DFT results

Ga$_{3}$In$_{2}$N$_{5}$ in I$\bar{4}$m2 by HSE → computed band gap 1.65 eV; vs experiment: Ga3In2N5 (alloy, P63mc): band gap 2.05 eV (film, optical transmission)
Cd$_{4}$SSe$_{2}$Te in R3m, biaxially strained by -2% in the (10$\bar{1}$0) plane by r²SCAN → computed band gap 0.38 eV
Cu in Im-3m by r²SCAN → computed band gap 0.00 eV; vs experiment: Cu (Fm-3m): band gap 0 eV (a metal, no gap)
magnesium metastannate in P2$_{1}$/m, biaxially strained by +1.5% in the (001) plane by SOGGA11-X → computed band gap 5.30 eV; vs experiment: MgSnO3 (phase not stated): optical gap 3.38 eV (film, direct allowed, spray-deposited from 1:1 Mg:Sn solution, annealed at 500 C, Tauc plot)